the Hubbard-I limit (on PBEsol, with multiplets scaled to measurement) gives NdNbO4 (No. 15) a valence state of the f-block ion (Hubbard-I limit) of 3 and an energy cost of promoting an electron from the occupied bands into the f states within Hubbard-I of 5.7 eV.
the Hubbard-I limit (on PBEsol, with multiplets scaled to measurement) gives SmPO4 (P6422) a valence state of the f-block ion (Hubbard-I limit) of 3 and an energy cost of promoting an electron from the occupied bands into the f states within Hubbard-I of 4.5 eV.